First-principles data

## Rh₉WNb₂ (P4/mmm)
r2SCAN results
mean Bader basin volume (Nb): 12.0 Å³
mean Bader basin volume (W): 13.1 Å³
mean Bader basin volume (Rh): 15.0 Å³

## Ir₅Ti₄Ca (P4/mmm)
r2SCAN results
electrons per atom (filled shells, Ti 3d): 2.8
band centre from the Fermi level (filled shells, Ti 3d): -3.24 eV
electrons per atom (filled shells, Ir 5d): 8.0
band centre from the Fermi level (filled shells, Ir 5d): -3.57 eV

## CeCN₂Br (P2₁/m)
r²SCAN shifted to the HSE06 gap results
onset of direct absorption at 1 per μm: 4.24 eV
calculated onset above band gap: 0.06 eV
onset of direct absorption at 10 per μm: 6.01 eV
direct absorption at 589 nm: 0.00 per μm
efficiency of an ideal solar cell 0.5 μm thick by direct absorption: 0.0 %

## PbKCl₃ (Cmcm)
r²SCAN+rVV10 results
nearest neighbours (Pb–Cl): 2.84 Å
nearest neighbours (K–Cl): 3.08 Å

## NiTaSe₂ (P2₁/c)
r²SCAN+rVV10 results
resistivity times mean free path along worst axis: 105 ×10⁻¹⁶ Ω m²

## ZnIrZr₂ (Amm2)
r2SCAN results
remark: metallic, and in good metals electrons carry most of the heat
bulk over shear modulus: 2.83
longitudinal sound speed: 4.74 km/s
transverse sound speed: 2.33 km/s
mean sound speed: 2.61 km/s
Debye temperature: 293 K
minimum lattice thermal conductivity: 0.74 W/(m K)

## V₃Se₄ (C2/m)
r2SCAN results
volume: 19.4 Å³ per atom
experimental value: volume 18.24 Å³/atom (diffraction)

## Sn₅In₂ (R-3m)
r2SCAN results
remark: elastically unstable
elastic constant (C11): 53.9 GPa
elastic constant (C12): 45.1 GPa
elastic constant (C13): 31.9 GPa
elastic constant (C33): 46.9 GPa
elastic constant (C44): -2.2 GPa
elastic constant (C14): 7.8 GPa

## Cd₂MgSe₂S (Cmc2₁)
r²SCAN+rVV10 results
mean Bader basin volume (Mg): 6.6 Å³
mean Bader basin volume (Cd): 21.4 Å³
mean Bader basin volume (Se): 36.7 Å³
mean Bader basin volume (S): 35.2 Å³

## Ba3Au2Ga4 (C2/m)
r2SCAN results
plasma frequency: 3.24 eV
rms Fermi velocity: 4.78 ×10⁵ m/s
resistivity times mean free path: 24.7 ×10⁻¹⁶ Ω m²
lowest plasma frequency: 1.53 eV
highest plasma frequency: 3.86 eV
resistivity times mean free path along best axis: 17.0 ×10⁻¹⁶ Ω m²

## Ti₂Ge₃Si (C222₁)
r2SCAN results
bulk modulus: 128 GPa

## Al₄Zn₃PtSr₂ (P-4m2)
r2SCAN results
states at the Fermi level: 0.43 per eV per atom

## C₆H₄N₄S₃ (P2₁/c)
r²SCAN+rVV10 results
volume: 13.0 Å³ per atom
experimental value: volume 13.61 Å³/atom (150 K, diffraction)

## LaCo2GeSi (I4mm)
r2SCAN results
log moment slope with log volume: 2.56
hydrostatic bulk modulus: 106 GPa

## Ru₂TiSr₆O₁₂ (C2/m)
r2SCAN results
hole mass (along c): 2.8 m_e
hole mass (along b): 34 m_e
hole mass (normal to the bc plane): 43 m_e

## Ti₄GeSi₃ (P2₁/m)
r2SCAN results
states at the Fermi level per eV per atom of its element (Ti 3d): 0.39
states at the Fermi level per eV per atom of its element (Ge 4s): 0.003
states at the Fermi level per eV per atom of its element (Ge 4p): 0.039
states at the Fermi level per eV per atom of its element (Si 3p): 0.039

## Hf₇SrO₁₅ (P-1)
r2SCAN results
elastic constant (C44): 67.3 GPa
elastic constant (C55): 62.0 GPa
elastic constant (C66): 122 GPa
elastic constant (C14): 5.5 GPa
elastic constant (C15): -26.8 GPa
elastic constant (C16): 0.7 GPa

## Tl2(SeH)Cl (P21/m)
r²SCAN+rVV10 results
mean Bader charge (Tl): 0.63 e
mean Bader charge (H): -0.11 e
mean Bader charge (Se): -0.43 e
mean Bader charge (Cl): -0.72 e

## SnZnCo (P2₁/m)
r2SCAN results
quadrupole coupling size (Zn): 17.5 MHz
highest NQR line (Zn): 4.70 MHz
field gradient Vzz (Sn): -19.2 ×10²¹ V/m²
field gradient's asymmetry (Sn): 0.28

## CaNiO3 (R-3c)
r²SCAN+U results
reflectance (450 nm): 42 %
reflectance (550 nm): 36 %
reflectance (633 nm): 35 %
reflectance (650 nm): 36 %

## Cu2AlSe2S (Cc)
r2SCAN results
mean Bader basin volume (Cu): 14.1 Å³
mean Bader basin volume (Al): 6.1 Å³
mean Bader basin volume (Se): 30.4 Å³
mean Bader basin volume (S): 25.6 Å³

## Co₂NaRbCl₈ (P1)
HSE06 results
calculated least direct gap: 2.53 eV

## Al₃Sr₃N₅ (P-1)
r2SCAN results
hole mass (at 8° from c): 1.4 m_e
hole mass (at 20° from [110]): 4.7 m_e
hole mass (at 19° from [1−10]): 5.7 m_e

## AlGa₈Y₂ (P4/mmm)
r2SCAN results
mean Bader basin volume (Y): 15.4 Å³
mean Bader basin volume (Ga): 21.6 Å³
mean Bader basin volume (Al): 8.4 Å³

## niobium(IV) oxychloride (NbOCl₂) (C2)
r²SCAN+rVV10 shifted to the HSE06 gap results
calculated onset above band gap: 0.20 eV
onset of direct absorption at 10 per μm: 3.39 eV
direct absorption at 589 nm: 1.3 per μm
efficiency of an ideal solar cell 0.5 μm thick by direct absorption: 13.3 %

## Rh₂Mg₃Si₃ (Pnma)
r2SCAN results
volume: 16.6 Å³ per atom

## Ba₃Ge₆O₉N₄ (P3)
r2SCAN results
elastic constant (C15): -13.7 GPa

## Al₄Au₆Ca (P-6m2)
r2SCAN results
interband ε2 (3 eV): 9.9
interband ε2 (5 eV): 4.7

## Fe₃Ta₅ (P6₃/mcm)
r2SCAN results
mean Bader basin volume (Ta): 15.6 Å³
mean Bader basin volume (Fe): 15.2 Å³

## Nb₃HfMg₄N₈ (R-3m)
r2SCAN results
quadrupole coupling size (Nb): 22.2 MHz
highest NQR line (Nb): 3.60 MHz

## FeMoVTa (F-43m)
r2SCAN results
electrons per atom (filled shells, Ta 5d): 4.0
band centre from the Fermi level (filled shells, Ta 5d): -2.60 eV
electrons per atom (filled shells, V 3d): 3.8
band centre from the Fermi level (filled shells, V 3d): -2.02 eV
electrons per atom (filled shells, Mo 4d): 5.5
band centre from the Fermi level (filled shells, Mo 4d): -2.43 eV

## Sn₅AuTe₄ (I4/mmm)
r²SCAN+rVV10 results
states at the Fermi level per eV per atom of its element (Au 5d): 0.063
states at the Fermi level per eV per atom of its element (Sn 5s): 0.062
states at the Fermi level per eV per atom of its element (Sn 5p): 0.32
states at the Fermi level per eV per atom of its element (Te 5s): 0.017
states at the Fermi level per eV per atom of its element (Te 5p): 0.15